Simulation summary

Q: What does GGA-PBE give for B20 CoSi (P213) (+2% uniaxial strain along [001], other dimensions held)?
A: The mean distance to the closest neighbouring atom is 2.327 Å, the distance from cobalt to the closest atom in its first coordination shell is 2.327 Å and the longest Co–neighbour distance in the first coordination sphere is 2.757 Å.

Task: estimate the DFT-LDA result for orthorhombic Mg<sub>2</sub>ZnHgSTe<sub>3</sub> (Pmm2, no. 25) (+0.5% (001) biaxial strain).
Answer: harmonic mean of the directional hole effective masses 0.552 mₑ

Task: estimate the GGA-PBE result for triclinic Al<sub>12</sub>P<sub>6</sub>As<sub>3</sub>BiSb<sub>2</sub> (P1, no. 1).
Answer: theoretical lowest direct bandgap 0.714 eV

Task: estimate the LAK result for cubic BiScO<sub>3</sub> (Pm-3m, no. 221) (remark: doubtful: it includes the strain energy of another functional's geometry).
Answer: formation energy -2.26 eV/atom

Q: What does GGA-PBEsol give for CdZnGeO4 (Imma)?
A: The a is 5.983 Å, the b-axis length is 6.080 Å, the lattice parameter c is 8.899 Å, the calculated density is 6.451 g/cm3, the mean distance to the closest neighbouring atom is 1.966 Å and the distance from oxygen to the closest atom in its first coordination shell is 1.879 Å.

Task: estimate the PBE+U result for monoclinic Na<sub>3</sub>IrNi<sub>2</sub>O<sub>6</sub> (C2/m, no. 12).
Answer: magnetic moment per atom 0.00 μ_B/atom

Q: What does r²SCAN give for 3C-SiC?
A: The average volume per atom is 10.4 Å^3/atom.
Measurements on it find a volume of 10.35 Å³/atom (diffraction).

Task: estimate the GGA-PBEsol result for tetragonal CaPbHf<sub>2</sub>O<sub>6</sub> (P4/mmm, no. 123).
Answer: average volume per atom 13.6 Å^3/atom